Simulation summary

DFT-LDA predicts that a sheet of SbS₂ (C2/m) (1-layer) has an E_vac − E_VBM of 4.93 eV.

N12 gives a (100)-oriented β-lead(IV) oxide surface (P4₂/mnm) (10.0 Å thick) an E_vac − E_VBM of 7.61 eV.

DFT (PBEsol) gives the (11-20) surface of K5LiSb2 (R-3m) (11.9 Å film) an E_vac − E_VBM of 2.82 eV.

DFT (PBEsol) predicts that a (110)-oriented chalcopyrite Ga₀.₅Al₀.₅As surface (18.0 Å thick) has an E_vac − E_VBM of 5.12 eV.

DFT-LDA predicts that a sheet of N2S3Cl2 (P21) (3 layers) (remark: doubtful) has an E_vac − E_VBM of 5.70 eV.

HISS gives a (001) film of LaBiO₄ (film thickness ~10 Å, plane indexed on the ordered lattice, Se replacing the outermost O atoms) an E_vac − E_VBM of 6.65 eV.

vdW-DF-C09 gives a (100)-oriented Ca₂HfO₄ surface (Pbam) (11.4 Å thick) an E_vac − E_VBM of 5.52 eV.

HSE06 hybrid DFT gives a (100)-oriented ordered In₀.₂₅Ga₀.₂₅Al₀.₅P surface (I4̄2m) (5.6 Å thick) an E_vac − E_VBM of 5.70 eV.

r2SCAN meta-GGA gives a (010)-oriented ordered InP₀.₈Sb₀.₂ surface (Imm2) (10.6 Å thick) an E_vac − E_VBM of 4.82 eV.

MS1 gives a sheet of CaS₂O₆ an E_vac − E_VBM of 8.55 eV.

HSEsol predicts that a (010)-oriented MgCdHgTe₃ surface (Cm) (4.6 Å thick) has an E_vac − E_VBM of 5.96 eV.

MVS predicts that a sheet of NbS₂Br₂ (C2/m) (1-layer) has an E_vac − E_VBM of 6.00 eV.

r²SCAN+rVV10 gives a sheet of tin(II) selenide (SnSe) (P2₁/m) (2L) (remark: doubtful: the cells may differ in a second way, such as a distortion that only some of them made, so their differences needn't come from the stated change) an E_vac − E_VBM of 4.64 eV. In the lab, SnSe (orthorhombic (GeS-type, Pnma)) shows an ionisation energy of 4.92 eV ((100) face, XPS secondary cut-off).

optB88-vdW predicts that a (010)-oriented BaAgSbSe₃ surface (P2₁/m) (8.5 Å thick) has an E_vac − E_VBM of 4.47 eV.

DFT-LDA predicts that a (100)-oriented Cs₂TlCl₅ surface (I4mm) (15.4 Å thick) has an E_vac − E_VBM of 7.07 eV.

WC gives a (112̄0)-oriented SrAuAs surface (P6̄m2) (8.9 Å thick) an E_vac − E_VBM of 3.44 eV.

DFT-LDA gives the (001) surface of Sr3Si2As4 (C2/c) (6.2 Å film) an E_vac − E_VBM of 4.24 eV.

r²SCAN+rVV10 predicts that a sheet of Bi₂SSe₂ (R3m) (3L) (remark: doubtful) has an E_vac − E_VBM of 6.40 eV.

r2SCAN meta-GGA gives a (100)-oriented ordered AlP₀.₄As₀.₂Sb₀.₄ surface (Imm2) (6.1 Å thick) an E_vac − E_VBM of 5.36 eV.

HISS gives a (100)-oriented La₂FeAlO₆ surface (I4/m) (8.1 Å thick) (remark: not the ground state) an E_vac − E_VBM of 7.13 eV.

HSE12s predicts that a (112̄0)-oriented RbAuTe surface (P6₃/mmc) (4.7 Å thick) has an E_vac − E_VBM of 4.04 eV.

HSE06 hybrid DFT predicts that a (112̄0)-oriented CuGePSe surface (R3m) (9.6 Å thick) has an E_vac − E_VBM of 5.33 eV.

vdW-DF2 predicts that the (010) surface of In2MnNiO6 (P21/c) (5.3 Å film) has an E_vac − E_VBM of 5.99 eV.

r2SCAN meta-GGA predicts that the (11-20) surface of UBi2O6 (P-3m1) (3.9 Å film) has an E_vac − E_VBM of 6.40 eV.